{"compound": "Cd2OBr2", "space_group": "P-3m1", "method": "r2SCAN+rVV10", "density [g/cm³]": 6.29, "cohesive energy [eV/atom]": 2.72}
{"compound": "MgInRhO4", "space_group": "Imma", "method": "DFT (r2SCAN)", "volume [Å³ per atom]": 11.9}
{"compound": "BN", "space_group": "Fmm2", "measured": "BN (hexagonal (layered), P63/mmc): smallest direct gap 6.42 eV (film, 300 K, photocurrent excitation spectroscopy)", "method": "hybrid DFT (HSE06)", "theoretical least direct gap [eV]": 5.93}
{"compound": "KBCl4", "space_group": "P2_1", "method": "r2SCAN+rVV10", "theoretical band gap [eV]": 6.37}
{"compound": "Heusler Rh2CuSn(331) slab", "space_group": "Fm-3m", "method": "DFT (PBE)", "surface energy [J/m²]": 1.67}
{"compound": "CaAl2O(BO3)2", "space_group": "R32", "method": "hybrid DFT (HSE06)", "theoretical band gap [eV]": 6.53}
{"compound": "BaIr2Ge2(100) slab", "space_group": "P2_1/c", "method": "r2SCAN+rVV10", "work function [eV]": 4.15}
{"compound": "CaThIr", "space_group": "Pnma", "system": "(101) surface", "method": "r2SCAN+rVV10", "work function [eV]": 2.96}
{"compound": "Sn(TeO3)2", "space_group": "P-3", "method": "DFT (r2SCAN)", "density [g/cm³]": 4.94, "energy above competing phases [meV/atom]": 110, "cohesive energy [eV/atom]": 3.99}
{"compound": "tetragonal Fe2B", "space_group": "I4/mcm", "system": "interstitial H", "method": "DFT (r2SCAN)", "binding energy of one added H atom [eV]": -0.52, "volume that one added H atom takes up [Å³]": 2.2, "change of the cell's net moment with one H atom added [μB]": -0.53, "net moment lost on adding one H atom [μB]": 0.53}
{"compound": "CsPbTeF7", "space_group": "Pmn2_1", "method": "DD-r2SCANH with spin-orbit coupling", "excess of the least direct gap over the band gap by DD-r2SCANH [eV]": 0.20}
{"compound": "Ir2Si", "space_group": "Pnma", "system": "compare: mixture", "method": "DFT (PBEsol)", "volume in PBEsol [Å³ per atom]": 13.34, "formation energy in PBEsol [eV per atom]": -0.509}